DFT results

crystal  symmetry  system  lab value  functional  result
TbPO4  I41/amd  -  volume 12.18 Å³/atom (diffraction)  BLYP  volume 12.8 Å³/atom
Cs2HfF6  P-3m1  -  -  GGA-PBEsol  highest phonon at Γ with LO-TO splitting 572 cm⁻¹
rocksalt SmTe  Fm-3m  4f states included as valence states  -  RPBE  spin moment of Sm 5.82 μB
BaHgSe2  Pmc2_1  -  -  r2SCAN meta-GGA  formation energy -1.37 eV/atom
Mn5Si3-type Y5Si3  -  -  -  r2SCAN meta-GGA  cohesive energy 5.11 eV per atom
Li(H2SeO3)(HSeO3)  Pc  -  formation enthalpy -1371.7 kJ/mol, or -1.1847 eV/atom (single crystal, 298.15 K, solution calorimetry)  GGA-PBEsol  formation energy -1.13 eV/atom
rocksalt BaSe  Fm-3m  -  -  PBE0  isotropic shear modulus 22.7 GPa; isotropic Young's modulus 56.9 GPa; isotropic Poisson's ratio 0.252; elastic constant C11 85.9 GPa; elastic constant C12 14.5 GPa; elastic constant C13 14.5 GPa
La4FeSb2S10  Pbcm  -  volume 22.43 Å³/atom (293 K, diffraction)  revPBE  volume 23.2 Å³/atom
Pb4(BO3)2(SO4)  P2_1/c  at the r²SCAN equilibrium geometry  band gap 4.03 eV (monoclinic)  LC-ωPBE  calculated band gap 9.10 eV
rhombohedral CsGeBr3  R3m  -  a = 7.905, c = 9.976 Å (powder X-ray diffraction)  SCAN  lattice constant a 7.853 Å; lattice constant c 9.889 Å
stannite-type Cu2CoSnS4  -  -  -  r²SCANh  calculated band gap 1.51 eV
Mn2Mo3O8  P6_3mc  -  volume 11.50 Å³/atom (diffraction)  rVV10  volume 11.7 Å³/atom
RbPb2Br5  I4/mcm  -  volume 32.05 Å³/atom (diffraction)  r2SCAN meta-GGA  volume 33.4 Å³/atom
LaB6  Pm-3m  -  a = 4.145 Å  revTPSS  lattice constant a 4.135 Å
Ag2PdO2  Immm  -  -  r²SCAN+D4  formation energy -0.34 eV/atom
GdFeO3 perovskite  -  -  band gap 2.18 eV (powder, UV-vis diffuse reflectance)  HSE06 hybrid DFT  calculated least direct gap 3.64 eV